{"compound": "EuAgSb", "space_group": "P63/mmc", "method": "r²SCAN+U", "Curie–Weiss temperature [K]": -8.5}
{"compound": "MgHf2Mo", "space_group": "P4/mmm", "method": "DFT (r2SCAN)", "mean Bader charge on magnesium atoms [e]": 1.13}
{"compound": "MnIr₆Al₅", "space_group": "Cmmm, #65", "method": "r²SCAN with spin–orbit coupling", "Mn orbital moment for magnetization along the b axis [Bohr magnetons]": 0.043, "Mn orbital moment for magnetization along the a axis [Bohr magnetons]": 0.044}
{"compound": "SrNiF₆", "space_group": "R-3m, #166", "system": "free holes", "method": "HSE06 with spin–orbit coupling", "thermopower at 900 K for a doping level of 1e+18 cm⁻³ [μV K⁻¹]": 825, "thermopower at 900 K for a doping level of 1e+19 cm⁻³ [μV K⁻¹]": 626, "thermopower at 900 K for a doping level of 1e+20 cm⁻³ [μV K⁻¹]": 429, "thermopower at 900 K for a doping level of 1e+21 cm⁻³ [μV K⁻¹]": 238}
{"compound": "amorphous Fe78B12Zr10", "method": "DFT (r2SCAN)", "remark": "a learned potential made the glass; the density missed its lab check", "elastic modulus (E) [GPa]": 123.240, "mean coordination by solid-angle shells": 12.305, "mean bond length by solid-angle shells [Å]": 2.586}
{"compound": "NZP-type TlZr₂(PO₄)₃", "system": "at T = 300 K", "method": "DFT (r2SCAN)", "κL along a in a single 100 nm grain [W/(m K)]": 1.4, "lattice thermal conductivity along the b axis within a single 100 nm grain [W/(m K)]": 1.4, "lattice contribution to the thermal conductivity along c within one grain of size 100 nm [W/(m K)]": 1.5}
{"compound": "BaSr₆Ir", "space_group": "C2/c, #15", "system": "Mössbauer signal from 193Ir nuclei", "method": "DFT (r2SCAN)", "ΔEQ(Ir) [mm/s]": -0.49, "iridium electric field gradient (Vzz) [×10²¹ V/m²]": -2.91, "EFG asymmetry (Ir)": 0.72}
{"compound": "BaAg₂SnS₄", "space_group": "I222, #23", "system": "single point on the r2SCAN geometry", "method": "G0W0@r²SCAN", "theoretical E_gap [eV]": 1.74, "experiment": "band gap = 1.77 eV (powder, UV-Vis-NIR diffuse reflectance)"}